Calculated properties

CaAsP₂ (P1̄) / r2SCAN / ΔHf -0.72 eV per atom
RbK₂TbV₂O₈ (P3̄m1) / r2SCAN+rVV10 (remark: 4f moments left out) / net magnetization 0.00 μ_B/atom
Ga₄GeSb₂Se (I4̄) / the study of doping limits (r2SCAN, against HSE06's band edges) / EF − EV at the p-type doping limit 0.05 eV / n-type doping limit (E_CBM − EF) 0.38 eV
K₇Au₃O₂ (I4/mmm) / r2SCAN / ΔHf -0.73 eV per atom
LiGaSi₂O₆ clinopyroxene(110) (C2/c), atoms: as cut / r2SCAN / IE (semilocal DFT) 7.31 eV / χ (semilocal DFT) 1.97 eV
KNaMg₃O₄ (P1̄) / r2SCAN / ρ_calc 2.71 g/cm³ / energy relative to competing phases 68 meV atom⁻¹ / atomisation energy per atom 4.39 eV per atom
Pt₃Be₂(101̄1) (P3̄m1) / r2SCAN / surface formation energy 2.16 J m-2
Hg₂CdZnS₄ (I4̄2m), carbon interstitial / the study of a defect in DD-RSH-CAM (with r2SCAN's lattice and size correction) / DD-RSH-CAM donor transition level below the conduction band minimum 0.08 eV
YNiSi₃ (Cmmm) / r2SCAN / bulk elastic modulus 128 GPa
Ra₂WO₅ (Pnma) / r2SCAN+rVV10 / V/N 16.0 Å3/atom
Li₂Cu₃Ga (R3̄m) / r2SCAN / V/N 13.8 Å3/atom
ZrSnTe (P4/nmm) / r2SCAN+rVV10 / V/N 24.2 Å3/atom
NbVO5 (P4/nmm) / a fit to the RPA's screening (on r2SCAN's bands) / inverse screening length μ 1.32 Å⁻¹
Bi₃ScO₆ (R3̄), gallium interstitial / r2SCAN, against HSE06's band edges / deepest defect energy level (above the VBM or below the CBM, whichever is closer) 1.03 eV
Tm₂MgGe₂ (P4/mbm) / r2SCAN (remark: 4f moments left out) / net magnetization 0.00 μ_B/atom
hexagonal Pr(OH)₃, neutral praseodymium vacancy, Pr-rich conditions / r2SCAN / formation energy E_f 11.91 eV
SrSeO4 (P21/c) / r2SCAN+rVV10 / V/N 14.3 Å3/atom [observed: volume = 14.52 Å³/atom (diffraction)]
Pb₂P₂Se₆ (P2₁/c) / r2SCAN+rVV10 / bulk elastic modulus 36 GPa
Tb₄Pt₃Zn (Pmm2) / r2SCAN / ΔHf -1.15 eV per atom
Sr3Ag2Ge3 (Cmcm) / r2SCAN / ΔHf -0.54 eV per atom
MnCo₅Ga₄ (R3̄m) / r2SCAN, with faces that a learned potential relaxed and DFT didn't / nanoparticle formation energy ΔEf at a size of 5 nm, using slab models relaxed only with a machine-learned interatomic potential -0.007 eV per atom
NiAs-type CuSn / r2SCAN+rVV10 / V/N 18.3 Å3/atom [observed: volume = 19.33 Å³/atom (diffraction)]
CaGd₂Ni₂Sn₇(010) (Cmmm) / r2SCAN / r2SCAN-calculated energy of nondissociative adsorption of H₂ -0.12 eV
LaPdI (P3̄m1) / HSE06 / ΔHf -1.31 eV per atom
Sr₃Al₃Ge₂SbO₁₄ (P321) / r2SCAN / V/N 13.1 Å3/atom
Ba₄SbCl₅(011) (Pmn2₁) / r2SCAN / surface formation energy 0.27 J m-2
HfTaV4 (F-43m) / r2SCAN / bulk elastic modulus 150 GPa
ErTl₇ (P4/mmm) / r2SCAN+rVV10 / V/N 27.3 Å3/atom
geikielite (MgTiO₃), (101̄4)-oriented surface / r2SCAN / ionisation energy 7.20 eV
Fe2Co3Ga (P-3m1), (11-20) surface / r2SCAN / vacuum work function 4.77 eV
argutite (GeO₂), neutral oxygen vacancy, O-rich conditions / HSE06 / formation energy E_f 4.93 eV
Ag₁₆ZnGa₈Al₇Te₃₂ (I4̄) / r2SCAN+rVV10 / net magnetization 0.00 μ_B/atom